First-principles data

Crystal  Symmetry  System  Theory  Remark  Result  experiment
(001) monoclinic WGeAs surface  C2/m, monoclinic  -  LDA  -  surface energy σ 1.76 J/m2  -
tetragonal AgMg$_2$InTe$_4$  I$\bar{4}$2m, tetragonal  neutral In vacancy, In-rich limit  r2SCAN  -  defect formation energy 3.52 eV  -
PtCr2O8  C2/m  -  r2SCAN+D4  -  volume 12.8 Å³/atom  -
RbEr2Cu3Se5  Cmcm  -  HSE06  4f levels left out  calculated minimum direct band gap 2.19 eV; calculated electronic band gap E$_g$ with SOC included 1.93 eV  -
DyCu2Ge2(116) slab  I4/mmm  -  PBEsol  -  surface energy σ 1.32 J/m2  -
GaAlSbAs  R3m  (11-20) surface  r2SCAN+rVV10  -  surface energy σ 0.70 J/m2  -
rhombohedral KNbO$_3$  R3m, rhombohedral  -  r2SCAN  -  volumetric mass density 4.59 g cm⁻³; energy above the convex hull of competing phases -65 meV/atom; atomisation energy per atom 5.94 eV/atom  KNbO3 (Amm2): density 4.59 g/cm³ (298 K)
monoclinic Sc$_5$Co  C2/m, monoclinic  -  r2SCAN  -  volumetric mass density 3.59 g cm⁻³; energy above the convex hull of competing phases 36 meV/atom; atomisation energy per atom 4.21 eV/atom; D(E$_F$) 0.77 per eV per atom  -
MgCd24Be7Se32  P-43m  -  r2SCAN+rVV10  -  Debye average elastic wave velocity (v$_m$) 2.11 km s⁻¹; highest acoustic velocity v$_{max}$ over all propagation directions 4.17 km s⁻¹; speed of the slowest acoustic mode in its slowest direction 1.49 km s⁻¹; longitudinal acoustic impedance of the polycrystalline aggregate 21.4 MRayl; minimum lattice thermal conductivity at 300 K (Cahill model) 0.48 W/(m·K)  -
SnSi26C27  F-43m  -  r2SCANh  -  volume 10.5 Å³/atom  -
monoclinic ZrMo$_2$O$_8$  C2/m, monoclinic  -  optB86b-vdW  -  volume 14.8 Å³/atom  ZrMo2O8 (C2/c): volume 13.00 Å³/atom (diffraction)
hexagonal Sc$_6$ZnTe$_2$  P$\bar{6}$2m, hexagonal  -  r2SCAN+rVV10  -  magnetization M 0.00 μB/atom  -
monoclinic ZrNb$_2$C$_3$  C2/m, monoclinic  slab: large  r2SCAN  -  r²SCAN ΔE$_{ads}$(F) -1.543 eV  -
orthorhombic Tl$_2$TeS$_3$  Pnma, orthorhombic  -  r2SCAN+rVV10  -  B$_0$ 24 GPa  -
ilmenite-type ZnSnO3  R-3  face: (1 1 0)  a search for surface states (r2SCAN)  -  calculated total in-gap energy width of surface states 0.71 eV; calculated extension of filled surface states into the gap from the valence band edge 0.71 eV; calculated in-gap extent of unoccupied surface states below the bulk CBM 0.00 eV  -
tetragonal TiPt$_5$Ga  P4/mmm, tetragonal  -  r2SCAN  -  volumetric mass density 16.53 g cm⁻³; energy above the convex hull of competing phases -10 meV/atom; atomisation energy per atom 5.93 eV/atom; D(E$_F$) 0.34 per eV per atom  -
trigonal Ta$_2$NiS$_4$  P$\bar{3}$m1, trigonal  -  r2SCAN+rVV10  -  volume 16.5 Å³/atom  -
tetragonal Sc$_3$Ir$_5$Si$_2$  P4/mbm, tetragonal  -  r2SCAN  -  calculated band-gap energy 0.00 eV  -
CaPt2Ge2  P4/nmm  (112) surface  r2SCAN  -  work function φ 4.12 eV  -
Sc17AlIr6O36  P1  -  r2SCANh  -  volume 11.5 Å³/atom  -
cubic Zr$_3$SnO$_8$  P$\bar{4}$3m, cubic  -  TASK  -  calculated band-gap energy 5.42 eV  -
Y2Ag  I4/mmm  (110) surface  r2SCAN  on (110), next to Y  r2SCAN activation energy for CH$_4$ dissociation from the gas phase 0.641 eV; energy barrier for CH$_4$ dissociation from the molecularly adsorbed state (r²SCAN) 0.70 eV; TS energy for CH$_4$ bond scission calculated with the r2SCAN meta-GGA 0.64 eV; dissociative chemisorption energy of CH$_4$ with fragments on neighbouring sites at the r²SCAN level -0.93 eV  -
orthorhombic InAsTe$_3$  Cmc2$_1$, orthorhombic  -  HSE06  -  calculated minimum direct band gap 0.88 eV  -
orthorhombic LiGe$_3$P$_3$  Pbam, orthorhombic  -  r2SCAN  -  volumetric mass density 3.66 g cm⁻³; energy above the convex hull of competing phases -2 meV/atom; atomisation energy per atom 3.56 eV/atom  -
monoclinic MoGeAs  C2/m, monoclinic  -  r2SCAN  -  volumetric mass density 7.97 g cm⁻³; energy above the convex hull of competing phases 34 meV/atom; atomisation energy per atom 4.30 eV/atom; D(E$_F$) 0.25 per eV per atom  -
orthorhombic Ti$_2$Ge$_3$  Cmce, orthorhombic  -  r2SCAN  -  volumetric mass density 6.21 g cm⁻³; energy above the convex hull of competing phases 124 meV/atom; atomisation energy per atom 4.61 eV/atom; D(E$_F$) 0.43 per eV per atom  -
rhombohedral Cd$_2$TeSe  R3m, rhombohedral  -  r2SCAN+rVV10  -  volume 31.4 Å³/atom  -
cubic Cs$_3$BiSe$_3$  P2$_1$3, cubic  -  r2SCAN  -  B$_0$ 11 GPa  -
triclinic AgZn$_3$GaS$_5$  P1, triclinic  substitutional Bi impurity at the S site  r2SCAN, against HSE06's band edges  -  donor transition level below the conduction band minimum 1.89 eV; acceptor energy level E$_A$ measured from the top of the valence band 1.49 eV; ionisation energy of the defect's deepest level with respect to the closer band edge 1.37 eV  -
Y2ZnSe4  Fd-3m  -  r2SCAN  -  ΔH$_f$ -1.76 eV/atom  -
rhombohedral CuSbS$_3$  R$\bar{3}$, rhombohedral  -  a fit to the RPA's screening (on r2SCAN's bands)  -  inverse range of the dielectric screening 1.26 Å⁻¹  -
(0001) rhombohedral La$_4$Ti$_3$O$_{12}$ surface  R$\bar{3}$, rhombohedral  atoms: as cut, against: SiC  HSE06, as a correction to r2SCAN  -  HSE06 ionisation potential (IP) 4.61 eV; EA (HSE06) -0.03 eV  -